DFT (PBE) run on CaCl2 (#225) finished: formation energy per atom = -2.4 eV atom⁻¹; vs experiment: CaCl2 (Pnnm): formation enthalpy -2.749 eV/atom (298 K, experimental value from the JANAF tables)
DFT (PBEsol) run on In3GaAl2N6 (#8) finished: formation energy per atom = -0.5 eV atom⁻¹
MS2 run on Ta2VC3 (#164) (remark: doubtful: it includes the strain energy of another functional's geometry) finished: formation energy per atom = -0.5 eV atom⁻¹
MACE-MPA-0 (machine-learned potential) run on GeSiCSn (#156) finished: formation energy per atom = 0.1 eV atom⁻¹
PET-OMat-S (machine-learned potential) run on CoRu3AgCd3 (#99) finished: formation energy per atom = 0.3 eV atom⁻¹
DFT (PBEsol) run on BaPbTi2O6 (P4/mmm) finished: formation energy per atom = -2.8 eV atom⁻¹
PBE+D3(BJ) run on HfZrSSe3 (#156) finished: formation energy per atom = -1.4 eV atom⁻¹
DFT (r2SCAN) run on Pb3N2P2 (#6) (remark: doubtful: it includes the strain energy of another functional's geometry) finished: formation energy per atom = 0.6 eV atom⁻¹